Crystal & Space group & System & Theory & Result & lab value \\
\hline
orthorhombic Ti$_3$ZrC$_4$ & Cmmm & - & MACE-MPA-0 (machine-learned potential) & volume 11 Å³ per atom & - \\
orthorhombic Ba$_2$SrO$_3$ & Immm & Immm ordering & DFT-r2SCAN & volume 20 Å³ per atom & - \\
monoclinic Fe$_3$Ni & P2/m & - & SevenNet-l3i5 (machine-learned potential) & volume 12 Å³ per atom & - \\
tetragonal Co$_4$AgPd & P4/mmm & - & PET-OMat-S (machine-learned potential) & lowest optical phonon at the zone centre (negative if imaginary) 80.77 cm⁻¹ & - \\
Mg2NF & Fd-3m & - & PET-MAD-S 1.6 (machine-learned potential) & volume 11 Å³ per atom & Mg2NF (I41/amd): volume = 11.00 Å³/atom (diffraction) \\
tetragonal NpSi$_3$ & P4/mmm & - & WC & net moment 0.0 μB per atom & - \\
tetragonal SbTeO & I4/mmm & - & DFT-PBEsol & computed band gap 0.0 eV & - \\
monoclinic Mg$_4$Te$_2$I$_3$Br & Cm & - & r2SCAN+D3(BJ)-ATM & computed band gap 2.1 eV & - \\